First-principles data

Q: What does HSE06 hybrid DFT give for cubic In3ScO6 [Ia-3]?
A: The calculated energy band gap is 3.50 eV.

Task: estimate the evGW0 result for trigonal ordered Ge0.75Si0.25 [P3m1].
Answer: calculated energy band gap 0.84 eV

Task: estimate the r2SCAN meta-GGA result for MgIr2Ge [Fm-3m].
Answer: calculated energy band gap 0.00 eV

Q: What does HSE06 hybrid DFT give for tetragonal ordered KGa0.5Al0.5Se2 [I-42m]?
A: The calculated energy band gap is 3.52 eV.

Q: What does HSEsol give for K2PbS2 [P31m]?
A: The calculated energy band gap is 2.00 eV.

Q: What does HSE06 hybrid DFT give for tetragonal thallium gallium diselenide [I4/mcm]?
A: The calculated energy band gap is 0.93 eV.
When TlGaSe2 (monoclinic, C2/c) is measured, the band gap is 1.95 eV (indirect).

Q: What does r2SCAN meta-GGA give for orthorhombic SnScAgSe4 [Imma]?
A: The calculated energy band gap is 0.00 eV.

Task: estimate the r2SCAN meta-GGA result for tetragonal ZnY4LiSi2 [I4/mcm].
Answer: calculated energy band gap 0.00 eV

Q: What does r2SCAN+U give for monoclinic Bi2YSbO6 [P2/c]?
A: The calculated energy band gap is 1.45 eV.

Task: estimate the HSE06 hybrid DFT result for triclinic MoSnO4F2 [P-1].
Answer: calculated energy band gap 4.86 eV

Q: What does G0W0 with spin-orbit coupling give for orthorhombic Ta2MgO4 [Pnnm]?
A: The calculated energy band gap is 2.43 eV.

Task: estimate the r2SCAN meta-GGA result for orthorhombic Au5MgBa3 [Pnma].
Answer: calculated energy band gap 0.00 eV

Task: estimate the r2SCAN+rVV10 result for monoclinic Bi19Sb5Se36 [Pm] (nonmagnetic calculation).
Answer: calculated energy band gap 0.92 eV

Task: estimate the HSE06 hybrid DFT result for orthorhombic antimony(III) oxide [Cmcm].
Answer: calculated energy band gap 3.78 eV
As measured, Sb2O3 (Fd-3m) has an optical gap of 4.0 eV (roughly, for indirect transitions, at an unstated temperature, by optical measurements).

Task: estimate the HSE06 hybrid DFT result for monoclinic Ga4AuNa3Si8O24 [P2].
Answer: calculated energy band gap 3.97 eV

Q: What does r2SCAN meta-GGA give for CaTi2Ta4N10 [Amm2]?
A: The calculated energy band gap is 1.17 eV.